Calculated properties

| Formula | Symmetry | Case | Functional | Result | expt. |
|---|---|---|---|---|---|
| SrGa4 | I4/mmm | - | DFT (PBEsol) | mean density of states in a window of roughly ±0.2 eV centred on EF 0.215 states/eV per atom; polarization-averaged intraband plasma energy 4.715 eV; intraband plasma frequency ωp (E ∥ ab) 5.375 eV; Drude plasma frequency for light polarized along c 2.987 eV; (ρλ)_avg over directions 22.29 10⁻¹⁶ Ω m²; in-plane ρλ product 17.77 10⁻¹⁶ Ω m² | - |
| nickelphosphide (Ni3P) | - | - | r2SCAN meta-GGA | atomic volume 10.6 A^3/atom | volume 10.98 Å³/atom (diffraction) |
| trigonal ordered Ge0.25Si0.75 | P3m1 | - | PW91 | conduction-band effective mass 0.28 m₀ | - |
| Ca2OTe | R-3m | - | HSE06@PBE | calculated direct gap Eg,dir 1.308 eV | - |
| wurtzite InSb | P6_3mc | - | RPBE | compression modulus 33 GPa | InSb (zincblende, F-43m): bulk modulus 47 GPa |
| orthorhombic CrN4VW2 | Pmm2 | +2% uniaxial strain along [100] | DFT (PBE) | atomic volume 9.5 A^3/atom | - |
| tetragonal C2GeMn6Zn | P4/mmm | +1.5% uniaxial strain along [001] | DFT-LDA | length of lattice vector a 3.712 Å; c-axis length 7.576 Å; density ρ 7.820 g/cm3; mean nearest-neighbor separation 2.016 Å; smallest first-neighbour distance of zinc 2.625 Å; longest Zn–neighbour distance in the first coordination sphere 2.709 Å | - |
| rhombohedral MgP2Sn | R3m | - | DFT (PBEsol) | atomic volume 24.9 A^3/atom | - |